DFT results

PBEsol on HSE06 bands with spin–orbit coupling run on ZnAlAsS (space group R3m) finished: one-third of the trace of the electron mobility tensor at 300 K = 565.3 cm² V⁻¹ s⁻¹, basal-plane electron mobility at 300 K = 528.5 cm² V⁻¹ s⁻¹, c-axis electron mobility at 300 K = 638.8 cm² V⁻¹ s⁻¹, one-third of the trace of the hole mobility tensor at 300 K = 134.5 cm² V⁻¹ s⁻¹, in-plane (ab) hole mobility at 300 K = 185.3 cm² V⁻¹ s⁻¹, μh (∥ c, 300 K) = 32.99 cm² V⁻¹ s⁻¹
PBEsol on HSE06 bands with spin–orbit coupling run on SnSiGe2 (space group P-4m2), -1.5% equibiaxial strain in (001) finished: one-third of the trace of the electron mobility tensor at 300 K = 2131 cm² V⁻¹ s⁻¹, electron mobility (strain-plane average, 300 K) = 1933 cm² V⁻¹ s⁻¹, electron mobility μe normal to the strain plane at 300 K = 2527 cm² V⁻¹ s⁻¹, μh (strain-plane average, 300 K) = 4002 cm² V⁻¹ s⁻¹
PBEsol on HSE06 bands with spin–orbit coupling run on InGa2AlP4 (space group P-42m) finished: one-third of the trace of the electron mobility tensor at 300 K = 329.6 cm² V⁻¹ s⁻¹, basal-plane electron mobility at 300 K = 362.8 cm² V⁻¹ s⁻¹, c-axis electron mobility at 300 K = 263.4 cm² V⁻¹ s⁻¹, one-third of the trace of the hole mobility tensor at 300 K = 167.0 cm² V⁻¹ s⁻¹, in-plane (ab) hole mobility at 300 K = 157.8 cm² V⁻¹ s⁻¹, μh (∥ c, 300 K) = 185.5 cm² V⁻¹ s⁻¹
PBEsol on HSE06 bands with spin–orbit coupling run on CdInPS (space group R3m), -2.4% axial strain in the [0001] direction finished: one-third of the trace of the electron mobility tensor at 300 K = 1254 cm² V⁻¹ s⁻¹, electron mobility parallel to the applied stress at 300 K = 1129 cm² V⁻¹ s⁻¹, mean electron mobility transverse to the applied stress at 300 K = 1317 cm² V⁻¹ s⁻¹, one-third of the trace of the hole mobility tensor at 300 K = 98.85 cm² V⁻¹ s⁻¹, μh along the stress axis at 300 K = 33.41 cm² V⁻¹ s⁻¹, mean transverse hole mobility μh (⊥ loading axis, T = 300 K) = 131.6 cm² V⁻¹ s⁻¹
PBEsol on HSE06 bands with spin–orbit coupling run on LiZrPtGa (space group F-43m), +1.5% equibiaxial strain in (001) finished: one-third of the trace of the electron mobility tensor at 300 K = 20.44 cm² V⁻¹ s⁻¹, electron mobility (strain-plane average, 300 K) = 20.40 cm² V⁻¹ s⁻¹, electron mobility μe normal to the strain plane at 300 K = 20.54 cm² V⁻¹ s⁻¹
PBEsol on HSE06 bands with spin–orbit coupling run on GaAlP2 (space group R3m) finished: one-third of the trace of the electron mobility tensor at 300 K = 319.3 cm² V⁻¹ s⁻¹, basal-plane electron mobility at 300 K = 294.0 cm² V⁻¹ s⁻¹, c-axis electron mobility at 300 K = 369.9 cm² V⁻¹ s⁻¹, one-third of the trace of the hole mobility tensor at 300 K = 150.5 cm² V⁻¹ s⁻¹, in-plane (ab) hole mobility at 300 K = 163.5 cm² V⁻¹ s⁻¹, μh (∥ c, 300 K) = 124.5 cm² V⁻¹ s⁻¹
PBEsol on HSE06 bands with spin–orbit coupling run on half-Heusler yttrium platinum antimonide, -2.25% axial strain in the [111] direction finished: one-third of the trace of the electron mobility tensor at 300 K = 364.0 cm² V⁻¹ s⁻¹, electron mobility parallel to the applied stress at 300 K = 291.0 cm² V⁻¹ s⁻¹, mean electron mobility transverse to the applied stress at 300 K = 400.5 cm² V⁻¹ s⁻¹, one-third of the trace of the hole mobility tensor at 300 K = 3568 cm² V⁻¹ s⁻¹, μh along the stress axis at 300 K = 5769 cm² V⁻¹ s⁻¹, mean transverse hole mobility μh (⊥ loading axis, T = 300 K) = 2468 cm² V⁻¹ s⁻¹; vs experiment: unstrained YPtSb (F-43m): hole mobility 300 cm²/(V s) (350 K, Hall mobility, Hall effect)
PBEsol on HSE06 bands with spin–orbit coupling run on aluminum orthoarsenate (space group Cmmm) finished: one-third of the trace of the electron mobility tensor at 300 K = 319.9 cm² V⁻¹ s⁻¹